rock salt BaO by the RPA on the bulk modulus (on r2SCAN's orbitals) => bulk modulus by the RPA 77 GPa [experiment: bulk modulus 66.2 GPa (halite, 298 K, isothermal, K' fixed at 5.7)]
TaPd [P4/nmm, No. 129] by the RPA on the bulk modulus (on r2SCAN's orbitals) => bulk modulus by the RPA 233 GPa
CdSiP$_2$ [I$\bar{4}$2d, No. 122] by the RPA on the bulk modulus (on r2SCAN's orbitals) => bulk modulus by the RPA 86.7 GPa [experiment: bulk modulus 97 GPa (chalcopyrite)]
Fe$_3$Al$_2$Si$_3$ [P$\bar{1}$, No. 2] by the RPA on the bulk modulus (on r2SCAN's orbitals) => bulk modulus by the RPA 165.6 GPa [experiment: bulk modulus 152 GPa (polycrystal, 98% dense, ultrasonic sound velocities)]